According to DFT (r2SCAN), orthorhombic MoZr<sub>2</sub>N (Immm) has a volume per atom of 16.7 Å3/atom.
According to DFT (PBEsol), tetragonal Ta<sub>2</sub>CrIr (P4/mmm) has a volume per atom of 15.1 Å3/atom.
According to DFT (PBEsol), monoclinic ordered Cd<sub>0.5</sub>Mg<sub>0.5</sub>S<sub>0.5</sub>Se<sub>0.5</sub> (Pm) has a volume per atom of 25.3 Å3/atom.
According to hybrid DFT (HSE06), cubic NaSrAlH<sub>6</sub> (F-43m) has a volume per atom of 11.2 Å3/atom.
According to PET-MAD-S 1.6 (machine-learned potential), orthorhombic ordered Cd<sub>0.5</sub>Hg<sub>0.25</sub>Zn<sub>0.25</sub>Se<sub>0.75</sub>S<sub>0.25</sub> (Pmm2) has a volume per atom of 26.4 Å3/atom.
According to r²SCAN+D3(BJ), titanite-type CaGe<sub>2</sub>O<sub>5</sub> (C2/c) has a volume per atom of 11.3 Å3/atom. Experiment gives CaGe2O5 (P1) a volume of 11.28 Å³/atom (diffraction).
According to DFT (r2SCAN), triclinic RbCdIrI<sub>3</sub>BrCl<sub>2</sub> (P1) has a volume per atom of 36.1 Å3/atom.
At the DFT (PBEsol) level, cubic Ca<sub>6</sub>ZrSe<sub>8</sub> (Fm-3m) (under biaxial strain of -0.75% in the (001) plane) shows a volume per atom of 26.0 Å3/atom.